First-principles data

compound & symmetry & case & measured & theory & result \\
\hline
SI$_2$ & P4$_2$/mnm & on the lattice of SeI2 & - & MACE-MPA-0+D3(BJ) (machine-learned potential) & G$_{VRH}$ 5.43 GPa; VRH Young's modulus 13.50 GPa; c$_{11}$ 8.72 GPa; c$_{12}$ 4.09 GPa; c$_{13}$ 3.51 GPa; c$_{33}$ 61.10 GPa \\
Al$_3$P$_2$Sb & Imm2 & on the lattice of Ga3P2Sb & - & MACE-MPA-0 (machine-learned potential) & G$_{VRH}$ 37.53 GPa; VRH Young's modulus 96.85 GPa; ν (Hill average) 0.290; longitudinal acoustic velocity (polycrystalline average) 6.381 km/s; S-wave velocity of the polycrystalline material 3.468 km/s; Debye characteristic temperature from elastic data 402.3 K \\
ordered Ga$_{0.75}$Al$_{0.25}$As & P$\bar{4}$m2 & - & - & GGA-PBEsol & G$_{VRH}$ 42.32 GPa; VRH Young's modulus 105.7 GPa; ν (Hill average) 0.249; Vickers hardness (empirical model) 6.391 GPa; longitudinal acoustic velocity (polycrystalline average) 5.086 km/s \\
hexagonal CdSe & - & - & shear modulus = 15.3 GPa, Young's modulus = 42.17 GPa (polycrystal, 295 K, from pulse-echo speeds of sound), C11 = 70.46 GPa (hexagonal, single crystal, 298 K), C12 = 45.2 GPa, C13 = 39.3 GPa (single crystal, 298 K) & PBEsol+D3 & G$_{VRH}$ 13.97 GPa; VRH Young's modulus 38.82 GPa; c$_{11}$ 78.10 GPa; c$_{12}$ 51.84 GPa; c$_{13}$ 44.75 GPa \\
Zn4SnSiO8 & F-43m & - & - & rigid-ion Morse (force field) & G$_{VRH}$ 51.69 GPa; VRH Young's modulus 139.5 GPa; c$_{11}$ 188.7 GPa; c$_{12}$ 136.9 GPa; c$_{44}$ 81.89 GPa; ν (Hill average) 0.349 \\
RhAl$_4$ & R$\bar{3}$m & - & - & MACE-MPA-0 (machine-learned potential) & G$_{VRH}$ 39.71 GPa; VRH Young's modulus 104.3 GPa; c$_{11}$ 146.3 GPa; c$_{12}$ 64.41 GPa; c$_{13}$ 63.34 GPa; c$_{33}$ 163.3 GPa \\
BiSb3S6 & Cm & - & - & MACE-MPA-0+D3(BJ) (machine-learned potential) & G$_{VRH}$ 14.79 GPa; VRH Young's modulus 38.34 GPa \\
TaVWC$_3$ & Imm2 & - & - & MACE-MPA-0 (machine-learned potential) & G$_{VRH}$ 156.9 GPa; VRH Young's modulus 406.9 GPa; ν (Hill average) 0.297; longitudinal acoustic velocity (polycrystalline average) 6.679 km/s; S-wave velocity of the polycrystalline material 3.591 km/s; Debye characteristic temperature from elastic data 549.1 K \\
TaCo$_2$Cu & P3m1 & - & - & MACE-MPA-0 (machine-learned potential) & G$_{VRH}$ 42.61 GPa; VRH Young's modulus 116.2 GPa; c$_{11}$ 227.6 GPa; c$_{12}$ 160.2 GPa; c$_{13}$ 68.86 GPa; c$_{33}$ 239.5 GPa \\
rock-salt PbSe & - & - & shear modulus = 25.9 GPa (clausthalite), Young's modulus = 64.3 GPa (polycrystal, PECS sintered, resonant ultrasound spectroscopy), C11 = 124 GPa (300 K), C12 = 19.7 GPa (rock salt, 77.4 K), C44 = 15.9 GPa (300 K) & r²SCAN & G$_{VRH}$ 30.48 GPa; VRH Young's modulus 76.88 GPa; c$_{11}$ 133.6 GPa; c$_{12}$ 13.64 GPa; c$_{44}$ 18.66 GPa \\
Sn$_2$GePb$_2$ & R3m & - & - & MACE-MPA-0 (machine-learned potential) & G$_{VRH}$ 8.37 GPa; VRH Young's modulus 23.13 GPa; c$_{11}$ 44.66 GPa; c$_{12}$ 25.95 GPa; c$_{13}$ 25.83 GPa; c$_{33}$ 46.87 GPa \\
Fe2CoNi2 & R-3m & - & - & MACE-MPA-0 (machine-learned potential) & G$_{VRH}$ 53.18 GPa; VRH Young's modulus 144.1 GPa; c$_{11}$ 273.1 GPa; c$_{12}$ 119.0 GPa; c$_{13}$ 101.2 GPa; c$_{33}$ 304.2 GPa \\